{"formula": "double perovskite Ba2CoO6W", "xc": "r2SCAN+U", "volume per atom [Å³ per atom]": 13, "observed": "volume = 13.30 Å³/atom (diffraction)"}
{"formula": "NbS (niobium monosulfide)", "sg": "P-6m2, hexagonal", "xc": "DFT (r2SCAN)", "volume per atom [Å³ per atom]": 16, "observed": "volume = 15.55 Å³/atom (diffraction)"}
{"formula": "CaYAu2Ga4 intermetallic", "sg": "Amm2, orthorhombic", "xc": "DFT (r2SCAN)", "volume per atom [Å³ per atom]": 19}
{"formula": "potassium thallium protactinium bromide KTl2PaBr8", "sg": "P2/m, monoclinic", "xc": "r2SCAN+rVV10", "volume per atom [Å³ per atom]": 40}
{"formula": "shandite-type In2Rh3S2", "xc": "DFT (r2SCAN)", "volume per atom [Å³ per atom]": 18}
{"formula": "cesium actinium zirconium selenide Cs2Ac2ZrSe6", "sg": "C2/m, monoclinic", "xc": "r2SCAN+rVV10", "volume per atom [Å³ per atom]": 38}
{"formula": "Gd0.375Y0.625VO4", "sg": "I41/amd", "case": "random alloy", "xc": "DFT (r2SCAN)", "volume per atom [Å³ per atom]": 13}
{"formula": "FeO3", "sg": "C2/m", "xc": "r2SCAN+U+rVV10", "volume per atom [Å³ per atom]": 13}